Computed values

- kesterite CdCu₂GeSe₄: r²SCAN threshold energy for strong absorption (10 per micrometer) 1.163 eV, 589 nm reflectivity 23.54 %, refractive index n (λ = 589 nm) 2.593, extinction coefficient at 589 nm 0.810, refractive index n (λ = 193 nm) 2.124, extinction coefficient at 193 nm 1.889
- ScNiO3 (Pnma): PET-OMat-S (machine-learned potential) volume 9.9 Å³ per atom
- C₃₀H₃₆Br₂N₂O₄ (P1̄), at 0.5 GPa: r2SCAN+D3(BJ) volume 8.9 Å³ per atom; vs experimental value: C30H36Br2N2O4 (P-1) at ambient pressure: volume 9.52 Å³/atom (153 K, diffraction)
- Cr2Pd3Pt3 (Fmmm): HSE (remark: not the ground state; doubtful) volume 15.0 Å³ per atom
- Al₃Co₄Ni (P4mm): PET-OMat-S (machine-learned potential) c44 117.4 GPa, Poisson's ratio (Voigt–Reuss–Hill average) 0.352
- AgH₄NO₄W (I4̄): TASK calculated E_g^dir 4.889 eV
- Ba₂O₃Zn (Immm), +2% strain along [100], no Poisson relaxation: MGGAC average electron effective mass 0.64 m_0
- wurtzite CdO (P63mc), -1% uniaxial strain along [11-20]: GGA-PBEsol strain energy per atom 0.232 meV per atom, stress along the uniaxial loading direction (positive for tension) -0.463 GPa
- Al2W5 (R-3m): optB88-vdW volume 15.8 Å³ per atom
- InAsF6 (R-3): AM05 orientationally averaged effective hole mass (harmonic average) 3.280 m_0
- TiZn₇ (Fm3̄m): PET-OMAD-S (machine-learned potential) volume 14.3 Å³ per atom
- C₄H₆N₆O₃ (C2/c), at 1 GPa: HSE06+D3 lattice constant a 12.58 Å, unit-cell edge length b 8.764 Å, lattice constant c 6.810 Å, ρ 1.796 g/cm³, mean nearest-neighbour (NN) spacing 1.144 Å, shortest C–X distance (X in the first shell) 1.289 Å; vs experimental value: C4H6N6O3 (C2/c): a = 12.844, b = 8.919, c = 6.988 Å (100 K, X-ray diffraction, on the paper's own axes)
- BaCdBiF (P4/nmm): GGA-PBEsol formation enthalpy -1.74 eV per atom
- CdGaMgTi (Pmmm): GGA-PBEsol DOS near E_F (about ±0.2 eV) 0.478 states/eV per atom, average band velocity magnitude at E_F 4.232 10⁵ m/s
- C14H14N4Se4 (P-1): r2SCAN+D3(BJ) volume 11.5 Å³ per atom
- InMnRh₂ (P4/mmm): r²SCAN DOS near E_F (about ±0.2 eV) 0.397 states/eV per atom, average band velocity magnitude at E_F 4.368 10⁵ m/s, DOS spin polarization near E_F 39.30 %, shear modulus (VRH average) 83.93 GPa, Young's modulus (Voigt–Reuss–Hill average) 216.9 GPa, c11 252.7 GPa
- MnPPd (P6̄2m), 120° spin configuration: HSE net spin moment 0.00 Bohr magnetons per atom
- Zr3MoRu2Si3 (Amm2), -1.5% uniaxial strain along [001], other dimensions held: r²SCAN (remark: doubtful: the average over energy may be far from the value at the Fermi level itself, and can even change the other way) DOS near E_F (about ±0.2 eV) 0.324 states/eV per atom
- GePtW (Pnma): AM05 calculated band-gap energy 0.00 eV
- C₂H₁₈CdN₂O₁₂S₂ (P1̄), at 1 GPa: r2SCAN+D3(BJ) calculated band-gap energy 5.58 eV
- Heusler AlCo₂Ti (Fm3̄m), uniaxial [001] strain of +3%: SevenNet-0 (machine-learned potential) volume 12.4 Å³ per atom
- Ag₂GeMgS₂Se₂ (Fmm2): SevenNet-0 (machine-learned potential) B_0 46 GPa
- C₇H₈N₄Te (P2₁), at 3 GPa: BEEF-vdW average electron effective mass 3.22 m_0
- CuMg₂ScSe₄ (I4̄), at 6 GPa: GGA-PBEsol (remark: doubtful) average electron effective mass 0.82 m_0